At the PBEsol+DMFT level, In8Co (P-62m, No. 189) shows a max. long-lived d moment (PM state) of 0.207 Bohr magnetons, a largest instantaneous d-shell moment m_inst of 1.382 Bohr magnetons and a quasiparticle mass enhancement of 1.184.
According to r2SCAN meta-GGA, NiW3Ti2 (C2, No. 5) (at 4 GPa) has a DOS within ~0.2 eV of EF of 0.826 states/eV per atom.
At the DFT (PBEsol) level, Bi2GeTe4 (I-4m2, No. 119) shows an atomic volume of 32.4 Å³/atom. As measured, Bi2GeTe4 (R-3m) has a volume of 29.61 Å³/atom (diffraction).
According to DFT (PBEsol), Pd3Ni3Co2 (P2/m, No. 10) (+2% strain along [010], no Poisson relaxation) has a mean nearest-neighbour (NN) spacing of 2.522 angstrom, a shortest center-to-vertex distance in the Ni coordination polyhedron of 2.488 angstrom and a longest Ni–neighbour distance in the first coordination sphere of 2.741 angstrom.
At the PET-MAD-S 1.6 (machine-learned potential) level, Nb3CrC3 (R3m) (+0.75% biaxial strain in the (0001) plane) shows an E_strained − E_unstrained of 1.664 meV atom⁻¹ and an avg. in-plane stress (+ = tension) of 3.044 GPa.
At the HSE06 hybrid DFT level, Cu5NiRh4 (P3m1, No. 156) (biaxially strained by +0.5% in the (0001) plane) shows a calculated energy gap of 0.00 eV.
According to rVV10, Pt4NbSe8Te2 (P3m1, No. 156) has a calculated energy gap of 0.00 eV.
At the LAK level, HgCa2O2I2 (C2/m, No. 12) shows a median photon energy of the optical transitions of 6.657 eV.
At the MACE-MPA-0 (machine-learned potential) level, CaYCu2Ga (Imm2) (on the lattice of CaYIr2Ga) shows a Hill-averaged shear modulus GH of 18.85 GPa, a Hill Young's modulus EH of 50.54 GPa, a polycrystalline Poisson's ratio ν (Hill average) of 0.341, a polycrystalline P-wave velocity of 3.846 km s⁻¹, a polycrystalline transverse sound velocity of 1.891 km s⁻¹ and a Debye temperature derived from elastic moduli of 230.9 K.
According to DFT (PBEsol), ThNa2As2 (P-3m1, No. 164) (using the Na2ThP2 cell parameters) has a calculated energy gap of 1.22 eV.
According to r2SCAN meta-GGA, Ni3PdCo3Fe7 (P4mm, No. 99) (+5.4% [001]/[100] shear strain) has a DOS within ~0.4 eV of EF of 0.692 states/eV per atom, a spin polarization near EF of -59.70 % and a max. atomic spin moment ms of 3.016 Bohr magnetons.
According to MEAM (force field), Ni6Ti7 (R-3m, No. 166) has a Hill-averaged shear modulus GH of 55.80 GPa, a Hill Young's modulus EH of 148.2 GPa, a C11 of 253.8 GPa, a C12 of 116.2 GPa, a C13 of 84.34 GPa and a C33 of 223.7 GPa.
According to r2SCAN meta-GGA, Al3In2N3P2 (R3m, No. 160) has a DOS within ~0.2 eV of EF of 0.071 states/eV per atom.
At the SevenNet-0+D3(BJ) (machine-learned potential) level, Mg2Mn2S3Se (Cm) (+2% uniaxial strain along [001]) shows an E_strained − E_unstrained of 1.645 meV atom⁻¹ and an axial stress under uniaxial loading (tensile positive) of 1.201 GPa.
At the PET-MAD-S 1.6 (machine-learned potential) level, ε1-Cu3Ge (Pmmn) (-2% uniaxial strain along [100]) shows an atomic volume of 12.2 Å³/atom.
At the PET-OMAD-S (machine-learned potential) level, HgAgRbTe2 (I-4m2, No. 119) shows a C11 of 46.71 GPa, a C12 of 10.64 GPa, a C13 of 14.49 GPa, a C33 of 31.85 GPa and a C44 of -0.25 GPa.